When Pb₂Zr₃O₈ [C2/m] ((010) plane strained biaxially by +1%) is calculated with PET-MAD-S 1.6 (machine-learned potential), the E(ε) − E(0) is 1.159 meV atom⁻¹ and the mean biaxial stress (tension positive) is 1.147 GPa.

We ran r2SCAN on HfZnPd₆ [P4/mmm] (remark: doubtful: the average over energy may be far from the value at the Fermi level itself, and can even change the other way) and found that its average DOS within approximately ±0.4 eV of the Fermi level is 0.598 states/eV per atom.

We ran MACE-MPA-0 (machine-learned potential) on TiCo₄Cu [F-43m] and found that its compression modulus is 194 GPa.

When MoPt₂S₆ [C2/m] is calculated with rev-vdW-DF2, the average DOS within approximately ±0.2 eV of the Fermi level is 0.377 states/eV per atom, the spin polarization around the Fermi energy is 16.20 % and the maximum site-projected spin moment is 1.200 μB.

When magnesium germanium nitride [R-3m] is calculated with r²SCAN+D3(BJ), the V/N is 9.3 Å3/atom.

We ran HSE06 on Mg2HgZnSeTe3 [Pm] and found that its V/N is 31.1 Å3/atom.

When IrCo2Ni8 [C2/m] (-2% uniaxial strain along [010]) is calculated with r2SCAN, the computed bandgap energy is 0.00 eV.

When Sn4ZrSTe9 [Cm] is calculated with r²SCAN+rVV10, the E_f is -0.35 eV/atom.

We ran PET-OMat-S+D3(BJ) (machine-learned potential) on Ag₂ZnSiTe₄ [I-4] and found that its G_VRH is 14.21 GPa, its VRH-averaged elastic modulus E is 38.77 GPa, its second-order elastic constant C11 is 61.99 GPa, its second-order elastic constant C12 is 42.20 GPa, its second-order elastic constant C13 is 42.01 GPa and its second-order elastic constant C33 is 53.35 GPa.

We ran HSE06 on ZnN [F-43m] and found that its V/N is 11.8 Å3/atom.

We ran r2SCAN on Ga3AsTe3 [R3m] (at 3 GPa) and found that its V/N is 26.6 Å3/atom.

We ran HISS+SOC on Ru₂PtNiAl₄ [P4mm] and found that its V/N is 13.0 Å3/atom.

We ran MACE-MPA-0 (machine-learned potential) on silicon diselenide [P2₁/c] (ε_[010] = -1%, uniaxial) and found that its V/N is 28.7 Å3/atom. As measured, unstrained SiSe2 (Ibam) has a volume of 28.28 Å³/atom (diffraction).

When Hf₃NbAl₁₂ [Im-3m] is calculated with SevenNet-0 (machine-learned potential), the E_f is -0.45 eV/atom.

We ran PET-OMat-S (machine-learned potential) on Sn₈GeSi₇ [P-4] and found that its lowest q = 0 optical phonon frequency ν_opt (minus sign if imaginary) is 43.71 cm-1.

We ran PBEsol on TiMnRh₂ [Pmmm] and found that its E_f is -0.53 eV/atom.

We ran LDA on HfMnSe₄ [C2/m] and found that its net magnetic moment μ is 0.49 Bohr magnetons per atom.

When Ti₅Ir [P4/mmm] is calculated with r²SCAN+D3(BJ)-ATM, the average DOS within approximately ±0.2 eV of the Fermi level is 1.129 states/eV per atom and the total-energy difference E − E_C2/m is 35.65 meV atom⁻¹.

When hexalithium uranate [R-3m] is calculated with r²SCAN+D4, the static k value is 6.6.

We ran SCAN+rVV10 on Al₄SnSb₂Se [I-42m] (remark: doubtful) and found that its conduction-band effective mass is 0.18 m₀.

When HfNbCGe [P-3m1] ((11-20) plane strained biaxially by +2.4%) is calculated with r2SCAN, the V/N is 15.5 Å3/atom.

We ran PBEsol+D3 on Al₂SeS [R3m] and found that its V/N is 22.7 Å3/atom.

When HfPdSi [Pnma] ((001) plane strained biaxially by -3%) is calculated with PBEsol, the E(ε) − E(0) is 31.95 meV atom⁻¹ and the mean biaxial stress (tension positive) is -11.14 GPa.

When CsNa₂SbSe₄ [I-42m] (ε_[100] = +1.6%, uniaxial) is calculated with r2SCAN, the computed smallest direct gap is 1.963 eV.

When BaCo2Ge [P63/mmc] (at 3 GPa) is calculated with LDA (remark: doubtful), the net magnetic moment μ is 0.22 Bohr magnetons per atom.

When Ca₂LuRuO₆ [P4/mmm] is calculated with r2SCAN (remark: doubtful), the spin polarization around the Fermi energy is 10.59 %.

When spinel NiIn₂O₄ (FM) is calculated with MVS, the average DOS within approximately ±0.4 eV of the Fermi level is 0.475 states/eV per atom, the spin polarization around the Fermi energy is -99.85 % and the maximum site-projected spin moment is 1.632 μB.

We ran HSE06+D3(BJ) on TaW₃S₅Te₃ [P3m1] ((0001) plane strained biaxially by -1.5%) and found that its average DOS within approximately ±0.4 eV of the Fermi level is 0.162 states/eV per atom.

When Pb₂SnSiP₄ [I-4] is calculated with LDA (remark: doubtful: it relaxed to a cell whose proportions differ from the given one's by over 8%), the computed smallest direct gap is 0.497 eV.

We ran PET-MAD-S 1.6+D3(BJ) (machine-learned potential) on RaSrSTe [R3m] (keeping the BaSrSTe lattice) and found that its second-order elastic constant C44 is 34.98 GPa, its Poisson's ratio (Hill) is 0.324, its longitudinal wave velocity of the polycrystalline aggregate is 3.604 km s⁻¹, its shear sound speed (polycrystalline) is 1.841 km s⁻¹ and its elastic Debye temperature θD is 188.9 K.

We ran HSE06 on BeZnSn₂As₄ [I-42m] (remark: doubtful: it includes the strain energy of another functional's geometry) and found that its E_f is -0.27 eV/atom.

We ran MACE-MPA-0 (machine-learned potential) on Ir₄HgIn₃ [P4/mmm] (remark: doubtful: it relaxed to a cell whose proportions differ from the given one's by over 8%; without LO-TO splitting) and found that its highest-frequency Γ mode without LO–TO splitting is 185 cm-1.